Simulation summary

r²SCAN run on Sn6SiO8 (F-43m) finished: volume per atom = 19 Å3/atom [experiment: Sn6SiO8 (P63mc): volume = 18.77 Å³/atom (diffraction)]
r2SCAN, from the optical spectrum run on Lu3CSb (Pm-3m) finished: plasma frequency of the conduction electrons = 4.96 eV
the Bethe-Salpeter equation (on r2SCAN's bands) run on Zr4O2N3F3 (P1) finished: E_b^BSE (lowest singlet exciton) = 0.573 eV, energy offset ΔE of the lowest optically bright exciton from the lowest singlet state = 0.000 meV, total oscillator strength density of the lowest-lying bright exciton = 0.91 per nm³, first bright exciton's oscillator strength in its most strongly absorbed polarisation = 2.7 per nm³, E(S_1) − E(T_1) = 62.2 meV
r²SCAN run on stibiotantalite (TaSbO4) finished: clamped-ion permittivity ε_∞ computed with the r2SCAN functional = 5.33